{"formula": "Ca3SnS4", "sg": "P4/mmm", "xc": "DFT-PBEsol", "remark": "without LO-TO splitting", "highest zone-center phonon [cm⁻¹]": 266}
{"formula": "defect chalcopyrite MnGa2Se4", "lab value": "highest zone-centre phonon 255.3 cm⁻¹ (single crystal, 295 K, polarised Raman)", "xc": "DFT-PBEsol", "remark": "without LO-TO splitting", "highest zone-center phonon [cm⁻¹]": 245}
{"formula": "ordered In0.75Ga0.25N", "sg": "P3m1", "xc": "DFT-r2SCAN", "remark": "without LO-TO splitting", "highest zone-center phonon [cm⁻¹]": 670}
{"formula": "Y3Au3Ag3Al2Ga", "sg": "Imm2", "case": "+3.6% uniaxial deformation along [001]", "xc": "DFT-r2SCAN", "remark": "without LO-TO splitting", "highest zone-center phonon [cm⁻¹]": 214}
{"formula": "In2CCl2", "sg": "P-3m1", "xc": "DFT-HSE06", "remark": "without LO-TO splitting", "highest zone-center phonon [cm⁻¹]": 494}
{"formula": "GaAl3N2P2", "sg": "P3m1", "xc": "MACE-MPA-0 (machine-learned potential)", "remark": "without LO-TO splitting", "highest zone-center phonon [cm⁻¹]": 651}
{"formula": "BN", "sg": "P-6m2", "case": "-3% uniaxial deformation along [1-100]", "lab value": "unstrained BN (hexagonal, AA' stacking, P63/mmc): highest zone-centre phonon 1366 cm⁻¹ (Raman spectroscopy)", "xc": "rVV10", "remark": "without LO-TO splitting", "highest zone-center phonon [cm⁻¹]": 1415}
{"formula": "WSi2C3", "sg": "Imm2", "case": "+0.75% uniaxial deformation along [001]", "xc": "DFT-r2SCAN", "remark": "without LO-TO splitting", "highest zone-center phonon [cm⁻¹]": 777}
{"formula": "ScY2AlO6", "sg": "C2/m", "xc": "MACE-MPA-0 (machine-learned potential)", "remark": "without LO-TO splitting", "highest zone-center phonon [cm⁻¹]": 687}
{"formula": "BaIn2", "sg": "Imma", "case": "+1.5% biaxial strain parallel to (001), zero out-of-plane strain", "xc": "DFT-r2SCAN", "remark": "without LO-TO splitting", "highest zone-center phonon [cm⁻¹]": 132}
{"formula": "Au2CdSnTe4", "sg": "I-42m", "xc": "PET-OMAD-S (machine-learned potential)", "remark": "without LO-TO splitting", "highest zone-center phonon [cm⁻¹]": 168}
{"formula": "Sc3GeSe2", "sg": "Immm", "case": "+3% uniaxial deformation along [100]", "xc": "DFT-HSE06", "remark": "without LO-TO splitting", "highest zone-center phonon [cm⁻¹]": 262}
{"formula": "Ti2NP", "sg": "P63/mmc", "xc": "DFT-PBEsol", "remark": "without LO-TO splitting", "highest zone-center phonon [cm⁻¹]": 566}
{"formula": "MgScZr", "sg": "I4mm", "xc": "DFT-PBEsol", "remark": "without LO-TO splitting", "highest zone-center phonon [cm⁻¹]": 237}
{"formula": "2H-SnS2", "sg": "P-3m1", "case": "+1.6% biaxial strain in the (10-10) plane, other dimensions held", "lab value": "unstrained SnS2 (P-3m1): highest zone-centre phonon 339 cm⁻¹ (single crystal, room-temperature far-infrared reflectivity)", "xc": "BEEF-vdW", "remark": "without LO-TO splitting", "highest zone-center phonon [cm⁻¹]": 324}
{"formula": "ordered Mg0.5Zn0.5Se0.25Te0.75", "sg": "P-4m2", "case": "+2.25% [100]/[001] shear strain", "xc": "DFT-PBEsol", "remark": "without LO-TO splitting", "highest zone-center phonon [cm⁻¹]": 308}
{"formula": "ordered Hf0.5Zr0.5Mo", "sg": "Fm-3m", "xc": "DFT-PBEsol", "remark": "without LO-TO splitting", "highest zone-center phonon [cm⁻¹]": 194}
{"formula": "InAl3N3As", "sg": "P3m1", "xc": "DFT-r2SCAN", "remark": "without LO-TO splitting", "highest zone-center phonon [cm⁻¹]": 717}
{"formula": "Sc2GeMoO8", "sg": "I-4", "xc": "PET-MAD-S 1.6 (machine-learned potential)", "remark": "without LO-TO splitting", "highest zone-center phonon [cm⁻¹]": 843}
{"formula": "D023 Pd3In", "xc": "DFT-HSE06", "remark": "without LO-TO splitting", "highest zone-center phonon [cm⁻¹]": 201}
{"formula": "LaPdZnGe2", "sg": "I-4m2", "case": "biaxially strained by -2% in the (110) plane", "xc": "DFT-r2SCAN", "remark": "without LO-TO splitting", "highest zone-center phonon [cm⁻¹]": 244}
{"formula": "RhPd5", "sg": "P4/mmm", "xc": "DFT-PBEsol", "remark": "without LO-TO splitting", "highest zone-center phonon [cm⁻¹]": 233}
{"formula": "CaSnTe2", "sg": "R-3m", "xc": "DFT-PBEsol", "remark": "without LO-TO splitting", "highest zone-center phonon [cm⁻¹]": 183}
{"formula": "Mg2FeH6", "sg": "Fm-3m", "case": "P = 5 GPa", "lab value": "Mg2FeH6 (Fm-3m) at ambient pressure: highest zone-centre phonon 1873 cm⁻¹ (Raman and inelastic neutron scattering)", "xc": "DFT-PBEsol", "remark": "without LO-TO splitting", "highest zone-center phonon [cm⁻¹]": 1962}